Calculated properties

At the LDA level, a sheet of MnBiSbTe4 (R3m) (2 layers) (remark: doubtful) shows a valence band maximum below the vacuum level of 4.60 eV.
At the r2SCAN level, the (100) surface of Pb2SnSe2Te (Immm) (4.3 Å thick layer) shows a valence band maximum below the vacuum level of 4.15 eV.
According to PW91, the (11-20) surface of GaAlNAs (P3m1) (7.2 Å film) has an electron affinity (EA) of 4.42 eV.
At the PBE level, the (010) surface of MnP-type cobalt arsenide (3.5 Å thick layer) shows an electron work function of 4.91 eV.
When bulk PbS0.5Se0.5 (alloy, Fm-3m) is measured, the band gap is 0.33 eV (300 K). According to HSE06, the (100) surface of Pb2SSe (P4/nmm) (6.4 Å thick layer) has a calculated minimum direct band gap of 1.483 eV.
According to MACE-MPA-0+D3(BJ) (machine-learned potential), a two-dimensional structure of ZnSn3O4 (Pmm2) (2L) has an energy of cleavage of 0.48 J/m².
At the PBE level, the (010) surface of Mg2STe (Cm) (6.5 Å thick layer) shows an electron affinity (EA) of 3.15 eV.
At the r2SCAN level, cadmium diphosphide (CdP2) (I4122) shows a highest phonon frequency at q = 0 for the cell used in the calculation of 445.8 cm^-1.
In experiments on bulk ReMo2 (phase not stated), the band gap is 0 eV (a metal, no gap). According to vdW-DF-cx, the (100) surface of ReMo2 (Fmmm) (6.2 Å thick layer) has a calculated Eg of 0.00 eV.
According to TPSS, a sheet of WMoS4 has a calculated Eg of 1.83 eV.
According to PET-OMAD-S (machine-learned potential), Mo2TiHfC4 (C2/m) (remark: without LO-TO splitting) has a top zone-centre optical mode of 748 cm^-1.
At the r2SCAN+rVV10 level, the (001) surface of ZrHfSr2O6 (P21/c) (8.8 Å thick layer) shows a valence band maximum below the vacuum level of 6.03 eV.
According to RPBE, WMoSi4 (C2/m) has a volume of 13.8 Å³ per atom.
At the PBE level, a neutral Sn-site vacancy (VSn) in anatase-type tin dioxide (I41/amd) (30-atom host supercell, O-rich regime) shows an E_f of 6.77 eV.
According to LDA, the (110) surface of AlPt (P4/mmm) (13.7 Å thick layer) (remark: doubtful: it includes the strain energy of another functional's geometry) has an E_surf of 1.34 J/m².
According to EAM (force field), AlPtCo2 (Pmmm) has a volume of 13.2 Å³ per atom.
At the PBE+D4 level, the (110) surface of rock-salt lithium hydride (9.8 Å thick layer) shows a valence band maximum below the vacuum level of 4.25 eV.
According to PBE, the (110) surface of L10 PtCo (5.6 Å thick layer) has a net magnetic moment μ of 1.24 μB/atom.
According to PBE0+D3(BJ)-ATM, Nb3TaO10 (Cm) has a calculated Eg of 3.74 eV.
According to PBEsol, the (010) surface of γ-yttrium disilicate (16.2 Å thick layer) has an electron affinity (EA) of 2.33 eV.
At the LDA level, a neutral Cu interstitial in WSSe (P-3m1) (under +1.5% of biaxial strain in the (0001) plane (on the ordered crystal's own axes), 24-atom cell, from the pure elements) (remark: doubtful: it includes the strain energy of another functional's geometry) shows an E_f of 1.54 eV.
At the PBEsol level, a (001) surface slab of scandium nitride (ScN) (~11 Å thick, outermost Sc replaced by In) shows an average distance from each atom to its closest neighbor of 2.230 Å, a vertical height h between the lowest and highest atoms of 9.141 Å and a distance from a substituent to the closest unsubstituted atom of the slab of 2.236 Å.
At the PBEsol level, Sn2GeSi (P3m1) shows a density of states N(E) averaged over approximately EF ± 0.2 eV of 0.262 states/eV per atom, an average vF of 4.416 10⁵ m/s, a GH of 21.75 GPa, an E_Hill of 57.38 GPa, a single-crystal elastic constant C11 of 74.62 GPa and a single-crystal elastic constant C12 of 41.32 GPa.
At the LDA level, PdKCsBr4 (Pmmm) (remark: doubtful: it includes the strain energy of another functional's geometry) shows a formation enthalpy of -1.38 eV per atom.
At the PBEsol level, a neutral N interstitial (N_{i}) in ZnMg3Si4N8 (P1) (32-atom supercell, elemental reference states) shows an E_f of 4.32 eV.
At the PBE level, the (11-20) surface of Al3PAsSb (P3m1) (8.2 Å thick layer) shows a calculated minimum direct band gap of 1.168 eV.
According to PBE+D3(BJ), a sheet of InSb3Te6 (Cm) (1 layer) has a formation enthalpy of -0.06 eV per atom.
According to LDA, Sc4AlInN6 (Pm) has a directional harmonic mean hole mass ⟨1/mh*⟩⁻¹ of 0.629 m_0 and a Sc2InN3–Sc2AlN3 mixing energy (P21/m endmembers as reference) of 27.88 meV per atom.
At the SevenNet-0 (machine-learned potential) level, the (10-10) surface of Ti2ZrN3 (P-3m1) (5.4 Å thick layer) shows an E_surf of 2.23 J/m².
At the rev-vdW-DF2 level, Bi incorporated on the Pt sublattice (BiPt) in PtHf2S2Se4 (P3m1) (1/4 substitution) shows a unit-cell parameter a of 3.704 Å, a c lattice constant of 17.78 Å, an average distance from the dopant site to its 6 nearest neighbors of 2.765 Å and an atomic volume change ΔΩ/Ω0 of 3.113 %.
According to HSE06, a two-dimensional structure of Bi3Sb3Se8S (remark: doubtful: it includes the strain energy of another functional's geometry) has an alloy formation energy referenced to the corresponding BiSbS3 and BiSbSe3 sheets of -0.25 meV per atom.
According to r2SCAN+D4, a two-dimensional structure of GaInS2 (P63mc) (4L) (remark: doubtful) has a valence band maximum below the vacuum level of 6.61 eV.